r2SCAN+rVV10 gives Mg9Se8I2 (P-4m2, No. 115) a volume of 28.1 Å³ per atom.
vdW-DF3-opt2 gives Hf2Ta3Se2 (I4/mmm) a volume of 19.4 Å³ per atom.
r2SCAN+rVV10 gives Mg5SrSb4 (P-3m1, No. 164) a volume of 27.9 Å³ per atom.
r2SCAN+rVV10 gives potassium germyl (Cm, No. 8) a volume of 17.5 Å³ per atom.
r2SCAN gives TcTi4 (Cmcm, No. 63) a volume of 16.4 Å³ per atom.
r2SCAN+rVV10 gives Nb4Li3KO12 (R3, No. 146) a volume of 11.0 Å³ per atom.
r2SCAN+rVV10 predicts that sulfur dioxide (P41212, No. 92) has a volume of 17.2 Å³ per atom. In experiments on SO2 (Aea2), the volume is 18.45 Å³/atom (143 K, diffraction).
r2SCAN predicts that cobalt distannide (Fm-3m, No. 225) has a volume of 19.3 Å³ per atom. When CoSn2 (I4/mcm) is measured, the volume is 18.42 Å³/atom (diffraction).